Calculated properties

compound	space group	system	functional	calculated VBM–CBM gap [eV]	measured
Ge2SSe3	Cm	(001) in-plane biaxial strain of -3.6%, no out-of-plane cell relaxation	r2SCANh	1.80	-
BeZn2Te3	P3m1	at a pressure of 1 GPa	r2SCAN+SOC	2.06	-
HgB2C8N8	P-3m1	-3% biaxial strain in the (0001) plane	r2SCAN+D3(BJ)	4.93	-
InAl5P4As2	P3m1	-	HSE06	1.27	-
wurtzite ZnTe	P63mc	-	HSE06	2.28	ZnTe (P63mc): band gap = 2.3 eV (nanostructure, micro-photoluminescence of single nanowires at room temperature)
tetradymite (Bi2Te2S)	R-3m	-3% uniaxial strain along [11-20], other dimensions held	TM	0.43	unstrained Bi2Te2S (R-3m): band gap = 0.22 eV (polycrystal, from the Seebeck coefficient against temperature)
RbTaSCl4	C2	(010) in-plane biaxial strain of +2%, no out-of-plane cell relaxation	r2SCAN50	6.26	-
PtNiGeSi	Pmm2	at 7.5 GPa	HSEsol	0.00	-
MgHg2Zn2Te5	Imm2	-	HSE06	1.12	-
SrZnO2	Pnma	at 8 GPa	DD-r2SCANH	5.22	SrZnO2 (Pnma): band gap = 3.95 eV (nanostructure, optical absorption edge)
InAl2P2Sb	Imm2	using the InAl2P2As cell parameters	r²SCAN	0.39	-
HfMo4Se10	P-3m1	using the HfSn4Se10 cell parameters	PBEsol+DMFT	0.00	-